Calculated properties

1. intermetallic V₆CoNi₆ (R-3m): GGA-PBE maximum site-projected spin moment 0.940 Bohr magnetons
2. CdMnS2 (Cm): mBJ maximum site-projected spin moment 4.320 Bohr magnetons
3. europium iron boride EuFe₄B₄ (P4₂/n): PBE+U maximum site-projected spin moment 6.610 Bohr magnetons
4. thallium nickel oxide TlNiO₂ (P6₃/mmc): r²SCAN maximum site-projected spin moment 1.430 Bohr magnetons
5. cesium manganese iodide CsMnI₃ (P6₃/mmc): PBE+U maximum site-projected spin moment 4.575 Bohr magnetons; vs experiment: ordered moment 3.7 μB (for Mn, at a low temperature, by neutron scattering)
6. cadmium manganese telluride CdMnTe₂ (Pm): PBE0 maximum site-projected spin moment 4.473 Bohr magnetons
7. lithium calcium vanadium oxide LiCa₃VO₆ (R-3c): r²SCAN maximum site-projected spin moment 0.000 Bohr magnetons
8. InFe2GaO6 (P-3m1): GGA-PBE maximum site-projected spin moment 3.564 Bohr magnetons
9. manganese zirconium oxide Mn₆ZrO₈ (R-3m): PBE+U maximum site-projected spin moment 4.590 Bohr magnetons
10. Ca4MnV3O13 (R3m): PBE+U maximum site-projected spin moment 3.590 Bohr magnetons
11. Ag₅CrSi₂O₈ (C2): PBE+U maximum site-projected spin moment 2.970 Bohr magnetons
12. lithium vanadium iron oxide LiV₃Fe₂O₈ (R3m): PBE+U maximum site-projected spin moment 4.280 Bohr magnetons